YSbSe2 (R-3m) by r2SCAN+rVV10 → density 5.39 g/cm³, energy above competing phases 209 meV/atom, cohesive energy 4.35 eV/atom, states at Fermi level 0.38 per eV per atom
Cs2NaYI6 (P21/c) by HSE06 → theoretical least direct gap 4.37 eV; vs lab value: optical gap 3.65 eV (powder, diffuse reflectance)
monoclinic Co7Ge (C2/m), (001) surface plane by r2SCAN → work function 4.71 eV
Mg3HgBe4Te8 (P-4) by r2SCAN+rVV10 → shear modulus 23 GPa, Young's modulus 60 GPa